Computed values

InTaO$_4$ in Cmmm, +3% biaxial strain in the (001) plane; HSE06; calculated energy gap 3.91 eV
HfPt$_2$S$_6$ in C2/m; PBEsol; calculated energy gap 0.96 eV
KNdSe$_2$ in R-3m; HISS; calculated energy gap 2.98 eV
CdZnSeTe in Cc; HSE06; calculated energy gap 1.69 eV
V$_6$B$_3$C in Amm2; HSE06; calculated energy gap 0.00 eV
Ag$_2$HgGeSe$_2$Te$_2$ in Fmm2; HISS; calculated energy gap 0.54 eV
CsNaNb$_2$O$_6$ in Pm; PBEsol (remark: doubtful: it relaxed to a cell whose proportions differ from the given one's by over 8%); calculated energy gap 1.73 eV
Sn$_2$Nb$_2$O$_7$ in C2/m; HSE06; calculated energy gap 2.50 eV [expt.: Sn2Nb2O7 (pyrochlore, cubic, Fd-3m): band gap = 2.22 eV (powder, UV-vis diffuse reflectance)]
RbSrMg$_4$ in F-43m; PBEsol; calculated energy gap 0.00 eV
BaSrCaF6 in Imm2; GW (G₀W₀@r2SCAN); calculated energy gap 10.01 eV
KRhSe$_2$ in R-3m; DD-RSH-CAM; calculated energy gap 1.92 eV
In$_7$P$_3$AsSb$_3$ in R3m; r2SCAN; calculated energy gap 0.00 eV
ordered GaAs$_{0.5}$Sb$_{0.5}$ in P3m1; HSE06; calculated energy gap 0.17 eV [expt.: GaAs0.5Sb0.5 (alloy, F-43m): band gap = 0.81 eV]
TaGa$_2$Al in I4/mmm; LDA; calculated energy gap 0.00 eV
Mg2Zn2SSe3 in R3m; HISS+SOC; calculated energy gap 3.04 eV
AgCuAsO$_4$ in I-4; LDA+U (remark: doubtful: the gap is so narrow that the bands may be crossed or inverted); calculated energy gap 0.07 eV
CsKSe in P4/nmm, on the lattice of CsKS; HSE06; calculated energy gap 3.25 eV
Ta$_2$CrIr in P4/mmm; r2SCAN-L; calculated energy gap 0.00 eV
Sn8S3SeTe4 in R-3m, on the lattice of Pb8S3SeTe4; rev-vdW-DF2; calculated energy gap 0.00 eV
ordered LaP$_{0.5}$Sb$_{0.5}$ in R-3m; HISS; calculated energy gap 0.00 eV
Mg$_3$BN$_3$ in P6$_3$/m, at 3 GPa; r2SCAN+D3(BJ); calculated energy gap 2.79 eV
CdB$_2$GeO$_6$ in R-3; B1WC; calculated energy gap 5.08 eV
YSc$_5$WO$_{12}$ in P1, -2% biaxial strain in the (001) plane; HSE06; calculated energy gap 4.72 eV
GaAl2Sb3 in Imm2; DSH; calculated energy gap 1.44 eV
K$_2$Na$_2$SeTe in P4mm; HSE06; calculated energy gap 2.75 eV
ScCuOSe in P4/nmm, on the lattice of ScCuOS; LAK; calculated energy gap 1.83 eV
InAlAsSb in Pmm2, -1.2% uniaxial strain along [010]; PBEsol; calculated energy gap 0.22 eV
ordered Hf$_{0.5}$Ti$_{0.5}$S$_2$ in C2/c, on the lattice of HfZrS4; SOGGA; calculated energy gap 0.49 eV
Cs$_2$TiBr$_5$I in I4mm, -1% biaxial strain in the (110) plane; r2SCANh+SOC; calculated energy gap 1.82 eV
BaRuPb$_2$O$_6$ in R-3; r2SCAN; calculated energy gap 0.00 eV
RhBiSe in P213; PBEsol+DMFT; calculated energy gap 0.47 eV
K$_2$InCl$_5$ in C2, on the lattice of K2InBr5; HSE06; calculated energy gap 4.96 eV